First-principles data

| Crystal | Symmetry | System | Method | Remark | Result | observed |
|---|---|---|---|---|---|---|
| SnInAg | #46 | - | HSE06 | - | atomic volume 23.1 A^3/atom | - |
| Cu2MgSiSe4 | #121 | - | r2SCAN+SOC | - | atomic volume 21.9 A^3/atom | Cu2MgSiSe4 (Pmn21): volume = 21.98 Å³/atom (293 K, diffraction) |
| Co2BaSb2 | #139 | - | PBEsol | - | density of states within about 0.2 eV of the Fermi energy 0.651 states/eV per atom; spin polarisation of the electronic states near the Fermi level 5.84 %; arithmetic mean of the Voigt and Reuss shear moduli 31.86 GPa; Young's modulus (Voigt–Reuss–Hill average) 82.20 GPa; single-crystal elastic constant C11 137.8 GPa; single-crystal elastic constant C12 38.28 GPa | - |
| Ga2AlPAs2 | P3m1 | - | HSE06 | - | lowest zone-center optical phonon frequency (negative if imaginary) 62.06 cm-1 | - |
| ZnAg3 | #221 | - | SCAN | - | density of states within about 0.2 eV of the Fermi energy 0.259 states/eV per atom; average electron speed at the Fermi level 12.40 10⁵ m/s | - |
| SnZrS2Se2 | #8 | - | rVV10 | - | formation enthalpy -0.89 eV per atom | - |
| Pb2PtCaO6 | #65 | at a pressure of 5 GPa | PBEsol | without LO-TO splitting | highest-frequency Γ mode without LO–TO splitting 635 cm-1 | - |
| Ta4V3 | P6/mmm | - | PET-OMAD-S (machine-learned potential) | - | formation enthalpy -0.02 eV per atom | - |